Simulation summary

Q: What does r²SCAN+rVV10 give for RbScSe₂ (R-3m, #166)?
A: The mean atomic volume is 27.1 Å3/atom.

Task: estimate the PBEsol+U+V (U and V by linear response) result for orthorhombic YMnO3 (Pnma) (element: Mn).
Answer: largest atomic magnetic moment from PBEsol+U+V 3.41 μ_B

Q: What does r²SCAN+U give for MnAs₂O₄ (I-4, #82)?
A: The largest atomic magnetic moment is 4.10 μ_B, the magnetisation μ0M is 0.00 T and the E(lowest non-FM order) − E(FM) is -33 meV per magnetic atom.

Q: What does r2SCAN meta-GGA give for AuBeAl (F-43m, #216)?
A: The E_f is -0.17 eV/atom.

Task: estimate the r²SCAN+rVV10 result for KBaBi (F-43m, #216).
Answer: theoretical density 4.45 g/cm3, E_compound − E_competing phases 72 meV atom⁻¹ and crystal binding energy relative to isolated atoms 2.77 eV/atom

Task: estimate the r2SCAN meta-GGA result for CaMoF6 (Fm-3m).
Answer: largest atomic magnetic moment 1.08 μ_B, magnetisation μ0M 0.00 T and E(lowest non-FM order) − E(FM) -2 meV per magnetic atom

Task: estimate the r²SCAN+U result for Fe₂As₂O₇ (P1, #1).
Answer: calculated minimum vertical gap between the valence and conduction bands 1.67 eV

Task: estimate the r2SCAN meta-GGA result for TiNb₃P₈ (Pm, #6).
Answer: theoretical density 5.00 g/cm3, E_compound − E_competing phases 47 meV atom⁻¹, crystal binding energy relative to isolated atoms 5.01 eV/atom and N(EF) 0.27 per eV per atom

In experiments on LiGaSe2 (I-42d), the band gap is 3.4 eV (powder, optical band gap).
Task: estimate the HSE06 hybrid DFT result for LiGaSe₂ (I-42d, #122).
Answer: calculated minimum vertical gap between the valence and conduction bands 3.06 eV

Q: What does HSE06 hybrid DFT give for NaCaP (P4/nmm, #129)?
A: The calculated minimum vertical gap between the valence and conduction bands is 2.10 eV.

Task: estimate the HSE06 hybrid DFT result for BiAu₃I₆ (R3, #146).
Answer: calculated energy gap 2.57 eV

Q: What does vdW-DF3-opt2 give for P₂Se₃ (Cm, #8)?
A: The mean atomic volume is 24.7 Å3/atom.

Task: estimate the r2SCAN meta-GGA result for Be₂B₂O₅ (Cmc2₁, #36).
Answer: optical dielectric constant calculated with r2SCAN 2.93

Task: estimate the r²SCAN+rVV10 result for Rb₂NaTlCl₆ (Fm-3m, #225).
Answer: E_f -1.77 eV/atom

Task: estimate the rev-vdW-DF2 result for BiAsSe₃ (R3m, #160).
Answer: E_f -0.22 eV/atom

Measurements on BiF3 (phase not stated) find a density of 7.9 g/cm³ and a cohesive energy of 3.47 eV per atom (heats of formation).
Q: What does r2SCAN meta-GGA give for BiF₃ (Pnma, #62)?
A: The theoretical density is 7.94 g/cm3, the E_compound − E_competing phases is -314 meV atom⁻¹ and the crystal binding energy relative to isolated atoms is 3.84 eV/atom.